First-principles data

Within DFT (PBEsol), AlW2 (#164) is found to have a mean atomic volume of 15 Å³ per atom. Hf2S (dihafnium sulfide) (#63) was studied in DFT (PBEsol), where its mean atomic volume equals 19 Å³ per atom. Within PET-MAD-S 1.6 (machine-learned potential), ordered CaAl3.5Ga0.5 (#21) is found to have a mean atomic volume of 21 Å³ per atom. ordered GaTe0.5Se0.5 (#12) was studied in r2SCAN+D3(BJ), where its mean atomic volume equals 28 Å³ per atom. Within r2SCAN+SOC, LuSi (P21/m) is found to have a mean atomic volume of 20 Å³ per atom. Within DFT (PBEsol), Al2Au5Mg (#65) (remark: doubtful: it relaxed to a cell whose proportions differ from the given one's by over 8%) is found to have a mean atomic volume of 17 Å³ per atom. Ti5NbIr6 (Immm) was studied in DFT (PBEsol), where its mean atomic volume equals 15 Å³ per atom. K2NiF4-type potassium tetrafluorocobaltate(II) was studied in r2SCAN meta-GGA, where its mean atomic volume equals 15 Å³ per atom. Cd2Zn3HgS5Te (P1) was studied in DFT (PBEsol), where its mean atomic volume equals 23 Å³ per atom. Li3TaO4 (lithium orthotantalate) (#12) was studied in DFT (PBEsol), where its mean atomic volume equals 9 Å³ per atom. When Li3TaO4 (C2/c) is measured, the volume is 9.39 Å³/atom (diffraction). Within MS1, B4 magnesium selenide is found to have a mean atomic volume of 27 Å³ per atom. SnTiSr2O6 (#225) was studied in SCAN, where its mean atomic volume equals 13 Å³ per atom.